Crystal  Symmetry  Case  Functional  Remark  Ionization potential [eV]  expt.
zinc-blende Si0.5Ge0.5  F-43m, #216  (110) surface plane, 4.0 Å film, hydrogen-capped  DFT (PBE)  -  5.0  -
4H-SiC  P63mc  (10-10) surface, 10.7 Å film, hydrogen-capped  LAK  -  5.3  -
Bi2SSeTe  R3m, #160  2D slab, 2 layers  DFT (LDA)  doubtful  5.9  -
Ga2SeS  P-3m1  sheet, 1 layer  HSE06@PBE  doubtful  6.4  -
antifluorite sodium sulfide  Fm-3m, #225  (110) surface plane, 7.0 Å film  revPBE+D3  -  4.3  -
WSSe  P3m1  sheet, 2 layers  PBE+D3(BJ)  doubtful  5.6  -
wurtzite GaAs  P63mc  (10-10) surface, 10.6 Å film  HSE06@PBE  -  5.3  GaAs (F-43m): ionisation energy = 5.47 eV (vacuum-cleaved surface)
SrCdF4  R-3m, #166  (11-20) surface plane, 5.9 Å film  HSE06@PBE  -  8.2  -
BN  Fmm2  sheet, 5 layers  HSE06@PBE  -  6.5  -
CdSnPAs  R3m, #160  (11-20) surface plane, 4.2 Å film  DFT (PBEsol)  -  5.4  -
β-Ga2O3  C2/m  (100) surface, 12.1 Å film  PBE+D4  -  7.1  -
silicon phosphide  -  2D slab  hybrid DFT (HSE06)  -  6.3  -
α-cristobalite SiO2  P41212  (001) surface, 8.8 Å film  vdW-DF-cx  -  8.2  SiO2 (amorphous): ionisation energy = 9.4 eV
mercury  Im-3m, #229  (001) surface plane, 5.7 Å film  DFT (PBE)  -  5.5  -
hexagonal gallium phosphide  -  (10-10) surface plane, 13.4 Å film  HSE06@PBE  -  5.7  GaP (F-43m): ionisation energy = 6 eV (approximate)
WPSb  Cmc21, #36  (010) surface plane, 6.0 Å film  DFT (LDA)  -  4.9  -
ordered In0.75Ga0.25P  Cm, #8  (010) surface plane, 8.2 Å film  DFT (PBEsol)  -  5.3  -
HfSiO4  F-43m  (110) surface, 5.8 Å film  DFT (PBEsol)  -  5.3  -
fergusonite YNbO4  C2/c  (010) surface, 10.9 Å film  DFT (PBE)  -  7.0  -
Pb3S2Se  I4/mmm, #139  (110) surface plane, 6.1 Å film  DFT (PBEsol)  -  4.5  -
HfSi4C5  I-4, #82  (100) surface plane, 10.6 Å film  DFT (PBE)  -  5.1  -
zincite (zinc oxide)  -  (10-10) surface plane, 11.2 Å film  HSE06@PBE  -  7.3  ionisation energy = 8 eV ((10-10) face)
AgGaO2  P3m1  (11-20) surface, 4.8 Å film  DFT (PBE)  doubtful: the cells may differ in a second way, such as a distortion that only some of them made, so their differences needn't come from the stated change  6.2  -
wurtzite indium phosphide  P63mc, #186  (10-10) surface plane, 3.6 Å film  HSE03  -  5.6  InP (F-43m): ionisation energy = 5.7 eV (photoemission threshold)
AlBN2  -  slab model of the (11-20) surface, about 8 Å thick ({110} on the underlying cubic axes), with As for the outermost Al  DFT (PBEsol)  -  5.9  -
Sc2Ge2S5  P-3m1, #164  2D slab, 2 layers  DFT (LDA)  -  6.3  -
Cd5SSe2Te2  R3m  (11-20) surface, 6.7 Å film  DFT (PBEsol)  -  5.6  -
hafnium oxide  Pca21, #29  (100) surface plane, 7.8 Å film  DFT (PBE)  -  7.2  -
InGaAl3As5  R3m, #160  (11-20) surface plane, 4.1 Å film  DFT (LDA)  -  5.7  -
PbRuO4  P-421m, #113  (100) surface plane, 4.7 Å film  DFT (PBE)  -  5.3  -
In2GaAlSb4  R3m, #160  (11-20) surface plane, 11.4 Å film  DFT (PBE)  -  4.6  -
BiAlO3  C2/m, #12  (001) surface plane, 13.5 Å film  DFT (PBE)  -  5.0  -